compound & space group & case & theory & remark & total magnetic moment per atom [μ_B/atom] & expt. \\
\hline
HfVS4 & P-3m1 & - & GGA-PBEsol & - & 0.2 & - \\
inverse Heusler Fe₂CoGe & - & - & DFT-LDA & - & 1.2 & saturation moment per atom 1.35 μB (polycrystal, 5 K, SQUID magnetometry at 5 T) \\
tetragonal Fe₂PtPdSiGe & P4mm & 1 + 1 superlattice & rSCAN & - & 0.7 & - \\
orthorhombic CoNiPt₂ & Pmmm & 2 + 2 superlattice & r²SCAN & - & 0.9 & - \\
rhombohedral K₂FeRuO₆ & R-3m & 2 + 2 superlattice & GGA-PBEsol & - & 0.4 & - \\
MnPtNi6 & P4/mmm & 2 + 2 superlattice & DFT-LDA & - & 0.7 & - \\
tetragonal U₂SbAsSe₂ & P-4m2 & 1 + 1 superlattice & GGA-PBEsol & - & 0.8 & - \\
orthorhombic TiAg & Pmma & - & LDA (VWN) & doubtful: the result may owe much to the strain of another method's geometry & 0.3 & - \\
Rb2MnCl4 & I4/mmm & - & MGGAC & not the ground state & 0.7 & - \\
tetragonal NdGa₂Sb & P4/mmm & - & GGA-PBEsol & - & 0.8 & - \\
tetragonal TiCo₂Pt & P4/mmm & - & r²SCAN & doubtful & 0.5 & - \\
tetragonal Gd₂MoO₂ & I4/mmm & - & HSE & - & 3.6 & - \\
orthorhombic CrHfTaC₃ & Imm2 & - & optPBE-vdW & - & 0.3 & - \\
orthorhombic Ni₂Pd₃Au & Cmmm & - & GGA-PBEsol & - & 0.4 & - \\
monoclinic Fe₃CuBi₂Sb₂Te₄ & Pm & 1 + 1 superlattice & HSE & not the ground state & 0.7 & - \\
rhombohedral Sc₄Os₃Ru₃Co₂ & R-3m & 1 + 1 superlattice & optB88-vdW & - & 0.1 & - \\